Simulation summary

| formula | symmetry | case | method | remark | result | lab value |
|---|---|---|---|---|---|---|
| ordered Cd0.25Zn0.75Se (120) | Pmn21, no. 31 | - | r2SCAN+rVV10 | - | surface energy per unit area 0.5 J m⁻² | - |
| Sc4C3 (100) | I-43d, no. 220 | - | r2SCAN+rVV10 | - | work function 2.7 eV | - |
| Pb7Eu3 (010) | Cmmm, no. 65 | - | DFT (r2SCAN) | on (010), N next to Eu, H to Eu and Pb | dissociation barrier of adsorbed NH3 (r2SCAN) 1.54 eV; dissociative adsorption barrier of gas-phase NH3 (r2SCAN) 0.79 eV; E_ads(dissociated NH3, adjacent fragments, r2SCAN) 0.08 eV; E_TS for NH3 dissociation in r2SCAN 0.79 eV | - |
| ordered MgTe0.75S0.25 | Pmm2, no. 25 | - | G₀W₀@r2SCAN (with r2SCAN's spin-orbit coupling added) | - | calculated E_g^dir (G0W0+SOC) 3.44 eV; calculated ΔE_g (direct minus fundamental, SOC-corrected G0W0) 0.00 eV | - |
| Li3LaPt2 | P6/mmm | (0001) surface, slab: large | DFT (r2SCAN) | - | r²SCAN adsorption energy of H -0.79 eV | - |
| ordered Sn0.125Ge0.875Te | R3m, no. 160 | Ni(i) | the study of a defect (r2SCAN+rVV10, against HSE06's band edges) | - | defect formation energy at mid-gap under the most favorable growth conditions 1.18 eV; interstitial formation energy at mid-gap (elemental reference) 0.65 eV | - |
| Ho2RuIr3 | P63/mmc | (20-21) surface | DFT (r2SCAN) | - | surface energy per unit area 2.3 J m⁻² | - |
| Zn2CuSr2 (20-1) | C2/m, no. 12 | - | DFT (r2SCAN) | on (20−1), next to Sr and Zn | E_ads(dissociated H2, adjacent fragments, r2SCAN) -0.87 eV | - |
| SnAg2SeS2 | Cmc21, no. 36 | - | r2SCAN+rVV10 | - | E_f -0.3 eV/atom | - |
| Zn4KAs2P | P4/mmm, no. 123 | - | G₀W₀@r2SCAN | - | calculated E_g (G0W0) 0.81 eV | - |
| LiCuGa2Te4 | I-4 | - | r2SCAN+rVV10 | - | E_f -0.5 eV/atom | - |
| AgGaO2 | Pna21 | - | DFT (r2SCAN) | - | K_0 113 GPa | AgGaO2 (delafossite, R-3m): bulk modulus 172 GPa (powder, high-pressure X-ray diffraction) |
| alpha-Cr2Ti | - | - | DFT-PBEsol | - | cell volume per atom 13 Å³/atom | Cr2Ti (P63/mmc): volume 14.05 Å³/atom (diffraction) |
| Mn2YB6 | Immm, no. 71 | transition: Néel | r2SCAN linear response, Monte Carlo | - | AFM transition temperature T_N from linear-response J_ij 883 K | - |
| FeNiCuGe2 | P3m1 | (10-10) surface | DFT (r2SCAN) | - | surface energy per unit area 1.4 J m⁻² | - |
| As4S4 (001) | C2/c, no. 15 | - | r2SCAN+rVV10 | - | surface energy per unit area 0.2 J m⁻² | - |
| TiWRe | I4mm | - | r2SCAN+rVV10 | 50% if the elements aren't told apart | Wulff area fraction of the main facet family 34 % | - |
| ordered Mg0.5Hg0.25Cd0.0625Zn0.1875S | I-4m2, no. 119 | - | r2SCANh | - | E_f -1.1 eV/atom | - |
| Fe6Si2B | P-62m, no. 189 | - | DFT (r2SCAN) | - | K_0 208 GPa | - |
| Au6Ca2Ge3 (20-21) | P-62m, no. 189 | - | DFT (r2SCAN) | - | surface energy per unit area 0.8 J m⁻² | - |
| ZnMg2O3 | Immm, no. 71 | - | G0W0 with spin-orbit coupling | - | calculated band-gap energy 5.7 eV | - |
| Ir3Fe5 (010) | Cmmm, no. 65 | - | DFT (r2SCAN) | - | surface energy per unit area 2.5 J m⁻² | - |
| In3Se | R-3m | - | r2SCAN+rVV10 | - | G 20 GPa; Young's modulus 51 GPa | - |
| Ga3AsTe2Se | Cm, no. 8 | Cr(Ga) | r2SCAN+rVV10, against HSE06's band edges | - | donor ionization energy 1.28 eV; acceptor ionisation energy (E_A − E_V) 0.66 eV; distance of the deepest charge transition level from the closer band edge 0.66 eV | - |
| TiNbIr2 | P4/mmm | (212) surface | DFT (r2SCAN) | - | surface energy per unit area 2.3 J m⁻² | - |
| Ca2MgWO6 | P21/c | - | DFT (r2SCAN) | - | E_f -3.0 eV/atom | - |
| Y3N2 (01-15) | R-3m, no. 166 | - | r2SCAN+D4 | - | surface energy per unit area 1.1 J m⁻² | - |
| MgMoN2 | P63/mmc | (0001) surface | DFT-PBEsol | may be polar | surface energy per unit area 3.6 J m⁻² | - |
| BaAl2Ti2O8 | C2/c | (001) surface | DFT (r2SCAN) | - | surface energy per unit area 1.0 J m⁻² | - |
| Sn7CrHg8Ag16Se8S24 | Cm, no. 8 | - | r2SCAN+rVV10 | the magnetic order is undecided | highest magnetic moment on any atom 2.01 Bohr magnetons; magnetisation μ_0M 0.01 T; energetic preference for ferromagnetism over the lowest-lying alternative ordering -1 meV per magnetic atom | - |
| MnZnF6 | R-3, no. 148 | - | hybrid DFT (HSE06) | the magnetic order is undecided | total magnetic moment per atom 0.4 μB/atom | saturation moment per atom 0.359 μB (LiSbF6 type, 4.2 K, magnetization vs 1/H) |
| Ag2GeTeS2 | Cmc21, no. 36 | - | r2SCAN+rVV10 | - | density 5.36 g/cm3; signed distance to the hull of all other phases (positive above) 46 meV/atom; cohesive energy E_c 3.37 eV/atom | - |